Computed values

crystal	symmetry	method	result	observed
Mg9Se8I2	R-3m	r²SCAN+rVV10	ΔH_f -1.42 eV per atom	-
AlB2-type ZrB2	-	phonons alone in PBEsol, at 300 K	electron mean free path at 300 K 50.9 nm	-
calcite (CaCO3)	-	DFT (r2SCAN)	ρ 2.71 g cm⁻³; energy above the convex hull of competing phases -223 meV/atom; cohesive energy 6.08 eV per atom	density = 2.7 g/cm³ (calcite (Iceland spar), 290 K), cohesive energy = 2849.3 kJ/mol, or 5.9062 eV per atom (298.15 K, enthalpy of atomisation at 298 K)
laitakarite (Bi4Se3)	-	DFT (r2SCAN)	volume per atom 31.7 A^3/atom	volume = 30.08 Å³/atom (diffraction)
SnMgP2	#115	DFT (r2SCAN)	ε(0) 11.0	-
Zr2B	R-3m	DFT (r2SCAN)	bulk modulus 125 GPa; shear modulus 65 GPa; Young's modulus 166 GPa	-
rhombohedral CsGeCl3	-	DFT (PBEsol)	magnetic moment per atom 0.00 μB per atom	-
Mo3HgTe2Se4	#187	r²SCAN+rVV10	ΔH_f -0.49 eV per atom	-